Computed values

Crystal & Space group & Case & Functional & Remark & Result & lab value \\
\hline
SrCaPd2In & Cc & - & LDA & - & energy of formation -0.74 eV/atom & - \\
trigonal CoPd & P-3m1 & (10-10) face, 4.5 Å thick film & r2SCAN & - & net moment 1.17 μB/atom & - \\
B4 magnesium selenide & - & - & PBEsol & - & shear modulus (Hill average) 14.47 GPa; Young's modulus (Hill average) 39.46 GPa; elastic constant C11 69.21 GPa; elastic constant C12 41.34 GPa; elastic constant C13 35.83 GPa; elastic constant C33 68.09 GPa & - \\
ZrPtSi & F-43m & - & PBE & - & volume 19.2 Å³/atom & ZrPtSi (Pnma): volume = 16.17 Å³/atom (295 K, diffraction) \\
orthorhombic W2CoPtP2 & Pmn2_1 & - & MACE-MPA-0 (machine-learned potential) & - & lowest optical phonon at the zone centre (negative if imaginary) 36.13 cm⁻¹ & - \\
PtSn4 & Ccce & (001) surface, 12.8 Å film & r2SCAN & - & surface energy 0.63 J/m2 & - \\
monoclinic Hf2AsO2Cl & P2_1 & - & PBE & - & hole mass (harmonic mean over directions) 0.638 m_e & - \\
TaSi5C6 & P3m1 & - & r2SCAN+rVV10 & - & density of states within about 0.4 eV of the Fermi level 0.156 states/eV per atom & - \\
hexagonal WMoB4 & P-6m2 & - & PBE & - & energy of formation -0.39 eV/atom & - \\
monoclinic AgAl3 & C2/m & Au_Ag center, substituted fraction x = 1/9 & LDA & doubtful & density of states within about 0.4 eV of the Fermi level 0.310 states/eV per atom & - \\
TaPO5 & - & (100)-oriented film, about 10 Å thick, orientation given in the ordered crystal's axes, with selenium in place of the outermost oxygen & HSE06@PBE & - & electron affinity 4.09 eV & - \\
rhombohedral HgZnSSe & R3m & (11-20) face, 6.2 Å thick film & LDA & - & theoretical band gap 1.62 eV & - \\